At the r²SCAN, at 300 K with vibrations level, orthorhombic BeGaBO₄ in I2₁2₁2₁, #24 shows a mean atomic volume at T = 300 K (r²SCAN, lattice vibrations included) of 8.31 Å^3/atom. According to r²SCAN, at 300 K with vibrations, cubic Cu₅Sn in F4̄3m, #216 has a mean atomic volume at T = 300 K (r²SCAN, lattice vibrations included) of 13.67 Å^3/atom. According to r²SCAN, at 300 K with vibrations, CoTaO4 in P-421m has a mean atomic volume at T = 300 K (r²SCAN, lattice vibrations included) of 10.28 Å^3/atom. According to r²SCAN, at 300 K with vibrations, La2O2(O2) in C2/m has a mean atomic volume at T = 300 K (r²SCAN, lattice vibrations included) of 15.68 Å^3/atom. At the r²SCAN, at 300 K with vibrations level, CoB in Pnma shows a mean atomic volume at T = 300 K (r²SCAN, lattice vibrations included) of 7.64 Å^3/atom. In the lab, it shows a volume of 7.86 Å³/atom (diffraction). At the r²SCAN, at 300 K with vibrations level, NiS in Fm-3m shows a mean atomic volume at T = 300 K (r²SCAN, lattice vibrations included) of 14.23 Å^3/atom. Experimentally, NiS (R3m) has a volume of 13.96 Å³/atom (diffraction). At the r²SCAN, at 300 K with vibrations level, SiOS in I41/a shows a mean atomic volume at T = 300 K (r²SCAN, lattice vibrations included) of 19.12 Å^3/atom. According to r²SCAN, at 300 K with vibrations, cubic Ag₄Zn in P2₁3, #198 has a mean atomic volume at T = 300 K (r²SCAN, lattice vibrations included) of 17.15 Å^3/atom. At the r²SCAN, at 300 K with vibrations level, EuZnIn in Pnma shows a mean atomic volume at T = 300 K (r²SCAN, lattice vibrations included) of 25.34 Å^3/atom. According to r²SCAN, at 300 K with vibrations, behierite (TaBO₄) has a mean atomic volume at T = 300 K (r²SCAN, lattice vibrations included) of 8.92 Å^3/atom. Experiment gives it a volume of 8.82 Å³/atom (diffraction). According to r²SCAN, at 300 K with vibrations, hexagonal TmZr₃ in P6₃/mmc, #194 has a mean atomic volume at T = 300 K (r²SCAN, lattice vibrations included) of 24.88 Å^3/atom.